With GGA-PBEsol, we obtain for PtPd3Ni4 (space group I4/mmm, tetragonal) ((001)-plane biaxial strain: -1.5%) a calculated band gap of 0.00 eV.

With PET-OMAD-S+D3(BJ) (machine-learned potential), we obtain for C10H10Fe (space group P21/c) (at 2 GPa) an average volume per atom of 7.6 A^3/atom.

Calculations on NbNi2 (space group Immm, orthorhombic) with SOGGA yield a heat of formation of -0.26 eV/atom.

With GGA-PBEsol, we obtain for CaCoZn3 (space group Pm-3m) an electronic density of states near the Fermi level (within about 0.2 eV) of 0.441 states/eV per atom.

Calculations on CdGa4P4Se (space group R3m) with r²SCAN yield a harmonic average of the effective mass of holes over crystal directions of 0.259 m_e.

Calculations on VRhCoNi (space group Pmmm, orthorhombic) (in the unit cell of VRhCoPt) with GGA-PBEsol (remark: doubtful) yield a total magnetic moment per atom of 0.20 μB per atom.

With GGA-PBEsol, we obtain for MgTaRu2 (space group P4/mmm, tetragonal) an electronic density of states near the Fermi level (within about 0.2 eV) of 0.567 states/eV per atom, a Fermi-surface average of v_F of 4.625 10⁵ m/s, a shear modulus (VRH average) of 94.24 GPa, a VRH Young's modulus of 241.6 GPa, a stiffness matrix element C11 of 366.1 GPa and a stiffness matrix element C12 of 138.3 GPa.

In experiments on C2H3N (Cmc21), the volume is 10.74 Å³/atom (206 K, diffraction). With rVV10, we obtain for β-acetonitrile (methyl cyanide) an average volume per atom of 9.5 A^3/atom.

Calculations on NiTe5 (space group Cmmm, orthorhombic) with DFT-LDA yield an average volume per atom of 27.2 A^3/atom.

Calculations on Pb2Zn3SeTe4 (space group I4mm, tetragonal) with r²SCAN yield an average volume per atom of 28.2 A^3/atom.

As measured, unstrained PtAl (P213) has a density of 12.8 g/cm³ (X-ray). Calculations on B20 PtAl (space group P213) (-0.8% uniaxial strain along [001]) with r²SCAN yield a crystal density of 12.74 g cm⁻³, an average nearest-neighbour interatomic distance of 2.587 angstrom, a shortest Pt–X distance (X in the first shell) of 2.587 angstrom, a longest Pt–X distance (X = first-shell neighbor) of 2.622 angstrom and a mean transverse strain ε_trans of 0.253 %.

With r²SCAN, we obtain for Ba3Zn2O5 (space group Immm) (remark: doubtful) an electron band mass of 0.41 m_e.